crystal; space group; system; experiment; method; remark; result
NiNaAsO4; R-3; -; -; r2SCAN+U+rVV10; -; enthalpy of formation -1.61 eV/atom
VCuS3; C222_1; -; -; r2SCAN meta-GGA; -; magnetization M 0.00 μ_B/atom
BaTe; R-3m; -; -; r2SCAN+rVV10; -; formation energy with respect to competing phases 38 meV per atom
Rb8WMo8Sb6TeO48; C2; -; -; r2SCAN meta-GGA; -; atomic volume 15.5 Å^3/atom
WTi5Pb18O36; Cm; spin-restricted; -; r2SCAN+rVV10; -; atomic volume 15.7 Å^3/atom
MnZr3Se7; P-3; -; -; r2SCAN+rVV10; -; "max. atomic moment 4.31 μB; magnetization 0.00 T; magnetic energy difference ΔE = E_other − E_FM (lowest-energy other order) -74 meV per magnetic atom"
(C2H6)(S12); R-3m; P_S defect; -; the study of a defect (r2SCAN+rVV10, along one configuration coordinate); -; "acceptor-related photoluminescence bandwidth (room temperature) 0.25 eV; total Huang-Rhys (HR) factor of the defect centre 6.4"
MgSe; Cmc21; -; MgSe (zinc blende, F-43m): band gap 4.05 eV (300 K); r2SCAN meta-GGA; -; theoretical bandgap 2.73 eV
GaNH2F2; Cc; -; -; vdW-DF3-opt2; -; enthalpy of formation -1.49 eV/atom
MgBa2B6O12; R-3; -; volume 11.57 Å³/atom (293 K, diffraction); r2SCAN meta-GGA; -; atomic volume 11.4 Å^3/atom
Rh2As; Fm-3m; -; -; r2SCAN meta-GGA; -; "elastic shear modulus 80 GPa; elastic modulus 213 GPa"
W3AlScO12; P2_13; -; -; r2SCAN meta-GGA; with most of the surface rearranged; "flatness of the equilibrium crystal shape 1; crystal elongation from the Wulff construction 1; Wadell sphericity of the Wulff polyhedron 0.94"
AlLuCaO4; Pnma; site: Lu; -; an estimate of Ce³⁺'s light (r2SCAN+U ΔSCF and a learned potential's force constants); -; "estimated Ce³⁺ Stokes shift 0.47 eV; estimated spectral width of each of the two luminescence bands of trivalent cerium at 300 K 296 meV"
BiRh3Mn2 (10-13); P-3m1; -; -; r2SCAN meta-GGA; -; surface energy per unit area 1.34 J m-2
Ca2C3; C2/m; N_C defect; -; a hydrogen-like model (on r2SCAN+rVV10's band mass); a hydrogen-like estimate; "dopant donor level below the CBM 0.03 eV; distance of the deepest charge transition level from the closer band edge 0.03 eV"
SrTi4(PO4)6; R-3; -; -; r2SCAN+U; -; "elastic shear modulus 55 GPa; elastic modulus 131 GPa"
RhPd2SbTe2; Pnma; -; -; r2SCAN meta-GGA; -; "ρ_calc 9.13 g/cm3; cohesive energy (E_coh) 3.83 eV/atom; D(E_F) 0.556 per eV per atom"
Zn7BeTeSe7; P3m1; -; -; r2SCAN meta-GGA; -; atomic volume 22.8 Å^3/atom
SnHfLu2S6 (2-1-13); R3; -; -; r2SCAN+rVV10; -; surface energy per unit area 0.68 J m-2
NbHfO4; P2_1/c; -; -; r2SCAN meta-GGA; -; enthalpy of formation -3.27 eV/atom
Ba4TiBi4; P-421c; (102) surface; -; r2SCAN+rVV10; -; surface energy per unit area 0.49 J m-2
HfBeCu2Te4; P-42m; -; -; HSE06 hybrid DFT; -; theoretical bandgap 1.96 eV
GaNi3CoGe3; Pm; -; -; r2SCAN meta-GGA; the magnetic order is undecided; magnetization M 0.00 μ_B/atom
HfSc2N3; I4/mmm; -; -; r2SCAN meta-GGA; -; enthalpy of formation -2.16 eV/atom